First-principles data

| Crystal | Symmetry | Theory | Remark | Result | experiment |
|---|---|---|---|---|---|
| rock-salt BeO | - | r2SCAN | - | theoretical minimum vertical gap between the valence and conduction bands 9.69 eV | BeO (P63mc): band gap 10.6 eV |
| BaSrSiO4 | #19 | HSE06 | - | theoretical minimum vertical gap between the valence and conduction bands 6.62 eV; theoretical electronic band gap Eg with SOC included 6.62 eV | - |
| Mg2GeO4 | #74 | HSE06 | - | theoretical minimum vertical gap between the valence and conduction bands 5.11 eV; theoretical electronic band gap Eg with SOC included 4.97 eV; density ρ 4.27 g/cm3; energy relative to the most stable decomposition products 44 meV atom⁻¹ | Mg2GeO4 (olivine, Pnma): density 4.029 g/cm³ (single crystal, 298 K); Mg2GeO4 (spinel, Fd-3m): optical gap 5.1 eV (film, spectroscopic ellipsometry) |
| CsRbCu2TiSnO6 | #11 | HSE06 | - | theoretical minimum vertical gap between the valence and conduction bands 2.65 eV; theoretical electronic band gap Eg with SOC included 2.52 eV | - |
| GeTe2 | #122 | HSE06 | - | theoretical minimum vertical gap between the valence and conduction bands 1.59 eV | - |
| BiRhO3 | #161 | HSE06 | - | theoretical minimum vertical gap between the valence and conduction bands 2.36 eV | - |
| Ga(OH)2Cl | C2/m | HSE06 | - | theoretical minimum vertical gap between the valence and conduction bands 5.66 eV; theoretical electronic band gap Eg with SOC included 5.44 eV | - |
| Si3O3N2 | Ima2 | HSE06 | - | theoretical minimum vertical gap between the valence and conduction bands 6.55 eV | - |
| NaSr3SiS3 | P-1 | HSE06 | - | theoretical minimum vertical gap between the valence and conduction bands 2.05 eV | - |
| B14C12N13 | #147 | HSE06 | - | theoretical minimum vertical gap between the valence and conduction bands 1.08 eV | - |
| CsMg4Ga4AlTe12 | #1 | r2SCAN | - | theoretical minimum vertical gap between the valence and conduction bands 1.94 eV | - |
| NaInTe2 | #122 | HSE06+D3 | - | theoretical minimum vertical gap between the valence and conduction bands 2.17 eV; density ρ 4.69 g/cm3 | - |
| Sc7IrBr12 | R-3 | HSE06 | - | theoretical minimum vertical gap between the valence and conduction bands 0.52 eV | - |
| Bi4O4Se3 | #38 | HSE06 | - | theoretical minimum vertical gap between the valence and conduction bands 1.63 eV | - |
| KNbSe2 | #194 | HSE06 | - | theoretical minimum vertical gap between the valence and conduction bands 1.43 eV; theoretical electronic band gap Eg with SOC included 1.22 eV | - |
| Cd2SF2 | #164 | HSE06 | - | theoretical minimum vertical gap between the valence and conduction bands 2.24 eV | - |
| TlSe-type TlInSe2 | - | HSE06 | - | theoretical minimum vertical gap between the valence and conduction bands 1.10 eV; theoretical electronic band gap Eg with SOC included 0.89 eV | smallest direct gap 1.36 eV (TlSe type, single crystal, forbidden direct transition fit, optical absorption), band gap 1.12 eV (thermal gap from electrical transport) |
| TeO3 | #167 | HSE06 | - | theoretical minimum vertical gap between the valence and conduction bands 2.95 eV | - |
| BeSnN2 | Pna21 | HSE06 | - | theoretical minimum vertical gap between the valence and conduction bands 2.57 eV; theoretical electronic band gap Eg with SOC included 2.57 eV | - |
| BaLaZnTaO6 | Pc | HSE06 | - | theoretical minimum vertical gap between the valence and conduction bands 5.58 eV; theoretical electronic band gap Eg with SOC included 5.50 eV; density ρ 7.73 g/cm3; energy relative to the most stable decomposition products 47 meV atom⁻¹ | - |
| K5PS | #194 | HSE06 | - | theoretical minimum vertical gap between the valence and conduction bands 1.21 eV | - |
| zircon-type DyVO4 | - | HSE06 | 4f levels left out | theoretical minimum vertical gap between the valence and conduction bands 4.49 eV | band gap 3.65 eV (powder, diffuse reflectance) |
| Ac2BeO4 | #14 | HSE06 | - | theoretical minimum vertical gap between the valence and conduction bands 5.61 eV; theoretical electronic band gap Eg with SOC included 5.52 eV; density ρ 9.16 g/cm3; energy relative to the most stable decomposition products 20 meV atom⁻¹ | - |
| Ba2ZnO3 | #15 | HSE06 | - | theoretical minimum vertical gap between the valence and conduction bands 4.42 eV | - |